Computed values

Task: estimate the DFT (r2SCAN) result for Ba3Sc4O9 (R-3m).
Answer: bulk modulus B_0 131 GPa

Q: What does DFT (r2SCAN) give for orthorhombic Ho3S4 (Cmmm, No. 65)?
A: The volumetric mass density is 6.31 g/cm3, the energy above the lowest-energy combination of other phases is 10 meV/atom and the density of states at the Fermi level is 0.22 per eV per atom.

As measured, Rh3Sc (Pm-3m) has a volume of 14.81 Å³/atom (diffraction).
Task: estimate the DFT (r2SCAN) result for cubic Rh3Sc (Pm-3m, No. 221).
Answer: mean atomic volume 14.8 Å³ per atom

Q: What does hybrid DFT (HSE06) give for ZnBeO2 (I-42d)?
A: The computed band gap is 4.61 eV.

Q: What does r2SCAN+rVV10 give for the orthorhombic CdGeN2 (100) surface (Pna21, No. 33)?
A: The IP is 5.41 eV.

Task: estimate the HSE06 with spin-orbit coupling result for orthorhombic PtMg2O4 (Imma, No. 74) (plane: (1 0 0), donors: 5, acceptors: 5, bias: 0.3, permittivity: 2).
Answer: computed minimum direct gap minus fundamental gap 0.00 eV and conduction-band density of states mass m_d* on the n-type side 1.16 m₀

Task: estimate the r2SCAN, with independent particles result for tetragonal Al5Pd2Ba (P4mm, No. 99).
Answer: film extinction coefficient at 193 nm 1.64, film RI at 193 nm 0.97 and layer thickness d (OD = 3, λ = 193 nm) 69 nm

Task: estimate the r2SCAN+U result for orthorhombic Ni4MgO8 (Imm2, No. 44).
Answer: bulk modulus B_0 148 GPa

In experiments on Pt3Fe (Pm-3m), the density is 18.42 g/cm³ (isoferroplatinum, calculated from X-ray cell).
Q: What does DFT (r2SCAN) give for L12 Pt3Fe?
A: The volumetric mass density is 18.17 g/cm3, the energy above the lowest-energy combination of other phases is -32 meV/atom, the E_coh per atom is 5.73 eV/atom and the density of states at the Fermi level is 0.73 per eV per atom.

Task: estimate the perturbation theory (r2SCAN) result for rhombohedral VLiO3 (R-3, No. 148) (temperature: 900, bands: hse06, carriers: electrons, doping: 19).
Answer: high-frequency dielectric constant ε_∞ used in the AMSET calculation 5.0

Q: What does r2SCAN+U with independent particles and r2SCAN+U's gap, where absorption reaches 1 per μm give for V3O7 (C2/c) (remark: 0.69 eV above the gap)?
A: The absorption onset (α = 1 μm⁻¹) is 1.54 eV.

Task: estimate the DFT (r2SCAN) result for the zircon-type ScPO4 (100) surface (I41/amd, No. 141).
Answer: surface energy 0.75 J/m^2

Q: What does DFT (r2SCAN) give for Na2PbO3 (C2/c) (temperature: 300)?
A: The c-axis phonon thermal conductivity κ_ph at T = 300 K (Boltzmann transport equation, r²SCAN meta-GGA) is 3.97 W/m-K.

Q: What does DFT (r2SCAN) give for the orthorhombic AlMg2AsN4 (110) surface (Pmn21, No. 31)?
A: The surface energy is 1.60 J/m^2.

Q: What does hybrid DFT (HSE06) give for Cu2ZnSiSe3S (Cm)?
A: The magnetic moment per atom is 0.00 Bohr magnetons per atom.

Q: What does DFT (r2SCAN) give for W3Mo4 (I4/mmm)?
A: The mean atomic volume is 15.7 Å³ per atom.

Q: What does r2SCAN+rVV10 give for ReTeSe (F-43m)?
A: The BTE-calculated LTC along the a axis at 300 K using r2SCAN is 10.71 W/m-K, the r2SCAN lattice thermal conductivity κ_L in the b direction at 300 K from the phonon Boltzmann equation is 10.71 W/m-K, the c-axis phonon thermal conductivity κ_ph at T = 300 K (Boltzmann transport equation, r²SCAN meta-GGA) is 10.71 W/m-K, the cutoff MFP giving half of the total lattice thermal conductivity at 300 K by the BTE with the r2SCAN meta-GGA is 123.1 nm, the average lattice thermal conductivity κ_L at 300 K without isotope scattering (Boltzmann transport equation, r2SCAN) is 11.08 W/m-K and the Γ_4ph/Γ_total of heat-carrying phonons at 300 K (r2SCAN, BTE) is 1.4 %.

As measured, Nb2MgO6 (Pbcn) has an optical gap of 4.2 eV (single crystal, 15 K, optical absorption edge).
Q: What does hybrid DFT (HSE06) give for orthorhombic Nb2MgO6 (Pbcn, No. 60)?
A: The computed minimum direct band gap is 5.20 eV.

Q: What does r2SCAN's bands fitted to HSE06's (with spin-orbit coupling) give for tetragonal BeCdTe2 (I-42d, No. 122)?
A: The bandgap of the input band structure (HSE06 with SOC) is 2.39 eV.

Q: What does DFT (r2SCAN) give for the orthorhombic SnP4O12 (001) surface (Pbcn, No. 60)?
A: The IP is 9.31 eV.

Task: estimate the DFT-PBEsol result for hexagonal Ga4Zr5 (P63/mcm, No. 193).
Answer: ΔH_f -0.60 eV/atom

Task: estimate the HSE06 with spin-orbit coupling result for hexagonal In2SrAs2 (P63/mmc, No. 194).
Answer: computed band gap 0.25 eV

Task: estimate the DFT (r2SCAN) result for orthorhombic GaNb3C (Cmcm, No. 63).
Answer: mean atomic volume 14.9 Å³ per atom

Task: estimate the HSE06, intrinsic part, bands filled at 300 K result for tetragonal Zr2BiO2 (I4/mmm, No. 139).
Answer: spin Hall conductivity (HSE06) 11 ħ/e S/cm and σ_SH (HSE06, spin ∥ spin current) 67 ħ/e S/cm